1. SnSi7 (space group P-43m): GFN1-xTB (tight binding) bulk modulus K 85 GPa
2. hexagonal InTe (space group #194): HSE06 calculated smallest valence-to-conduction band gap at the same k-point 0.942 eV [experiment: InTe (P63/mmc): band gap 2.1 eV (film, 1 layer, scanning tunnelling spectroscopy)]
3. wurtzite AlSb (space group P63mc), (11-20) surface, 13.1 Å film: RPBE ionization potential (IP) 4.8 eV [experiment: AlSb (phase not stated): ionisation energy 5.22 eV (photothreshold)]
4. VF4, O dopant on a F site (1-fold site) in a sheet, 12.5% O doping: PBE+U net μ_spin per cell 0.999 μ_B, maximum atom-resolved spin moment 0.981 μ_B
5. tetragonal VTi2C2N (space group #107), (110) surface, slab thickness = 6.3 Å: PBEsol work function φ 3.7 eV
6. elpasolite LaNaCs2Cl6, Sr dopant on a Na site, site fraction 1/4: PBE0@PBE (remark: doubtful: differences from other cells or methods may come from unequal k-meshes, smearings or other settings) net μ_spin per cell 0.990 μ_B, maximum atom-resolved spin moment 0.078 μ_B
7. α-quartz SiO2 (space group P3221), (0001) surface, 7.3 Å film: PBEsol ionization potential (IP) 8.5 eV [experiment: SiO2 (amorphous): ionisation energy 9.4 eV]
8. monoclinic PbK2SiTe4 (space group #12), Al dopant on a Si site, 25% Al doping: LDA electronic DOS in a window of about ±0.4 eV centered on the Fermi energy 0.480 states/eV per atom
9. rhombohedral Bi2Se3: PBE+D3(BJ) atomic volume 28 Å³/atom [experiment: volume 28.38 Å³/atom (diffraction)]
10. tetragonal LiNaI6O16 (space group #81): PBE D_calc 4.407 g cm⁻³, avg. NN distance r_NN 1.893 angstrom, cell length a 8.090 angstrom, lattice parameter c 6.030 angstrom, average distance between Na and its 4 nearest neighbours 2.379 angstrom, average distance between Li and its 4 nearest neighbours 2.281 angstrom
11. hexagonal Ta3C2Si (space group #194): PBE electronic DOS in a window of about ±0.4 eV centered on the Fermi energy 0.449 states/eV per atom
12. thortveitite-type In2Ge2O7, (110) surface, slab thickness = 10.6 Å: PBE ionization potential (IP) 7.4 eV
13. tetragonal NbNO (space group #109), (110) surface, slab thickness = 7.0 Å: LAK ionization potential (IP) 6.6 eV
14. B20 AlPt: r2SCAN atomic volume 15 Å³/atom
15. CdZnO2 (space group R3m), N substituting for O (next to 3 Cd and 1 Zn), 1 in 14: MACE-MPA-0 (machine-learned potential) energy of substitution 4.3 eV
16. monoclinic HfO2 (space group P21/c), (010) surface, 7.7 Å film: PBE ionization potential (IP) 3.7 eV
17. tetragonal AlSc2N3 (space group #139), (110) surface, slab thickness = 8.8 Å: PBE conduction band minimum below the vacuum level 2.8 eV
18. rhombohedral Mo2W3Nb2 (space group #160), neutral W-on-Mo antisite defect (next to 4 Nb and 4 W), 28-atom simulation cell: PBEsol electronic DOS in a window of about ±0.4 eV centered on the Fermi energy 0.465 states/eV per atom
19. 2H-TaS2 (space group #194), 2D sheet, 3L: AM05 electronic DOS in a window of about ±0.2 eV centered on the Fermi energy 0.730 states/eV per atom
20. In3Al2P5 (space group Imm2): revPBE conduction-band effective mass 0.12 m₀
21. orthorhombic BeLi2SiO4 (space group #20): PBEsol cell length a 6.857 angstrom, unit cell dimension b 6.918 angstrom, lattice parameter c 6.107 angstrom
22. Si3C (space group Pmn21), (100) surface, 8.4 Å film: r2SCAN calculated bandgap 0.0 eV
23. 3C-Ag, (111) surface, slab thickness = 12.0 Å: RPBE+D3 electronic DOS in a window of about ±0.2 eV centered on the Fermi energy 0.289 states/eV per atom
24. infinite-layer CuCaO2: PBEsol cell length a 3.817 angstrom, lattice parameter c 3.150 angstrom [experiment: a = 3.853, c = 3.177 Å (powder)]